Computed values

* Cs2RbOCl in No. 127: DFT (r2SCAN) median energy of optical excitations 9.413 eV
* Cd2BaTl2O4 in No. 12: MS1 volume per atom 20.8 Å³/atom
* TaAgSe3 in No. 63: PET-OMat-S (machine-learned potential) softest optical mode frequency at q = 0 (negative if unstable) 20.64 cm^-1
* wurtzite CdSe in P63mc, +2% biaxial strain in the (10-10) plane: DFT-PBEsol volume per atom 28.6 Å³/atom; vs experiment: unstrained CdSe (P63mc): volume = 28.05 Å³/atom (diffraction)
* TlSnGaF6 in P3: DFT-PBEsol (remark: doubtful) hole eff. mass (directional harmonic avg.) 2.867 m0
* Li3H3N2 in No. 6: DFT-PBEsol enthalpy of formation -0.53 eV atom⁻¹
* MgAl2TiO6 in R3: DFT (r2SCAN) hole eff. mass (directional harmonic avg.) 1.873 m0
* TlLiNa2I4 in No. 65, +1% biaxial strain parallel to (010): hybrid DFT (HSE06) calculated direct band gap 4.103 eV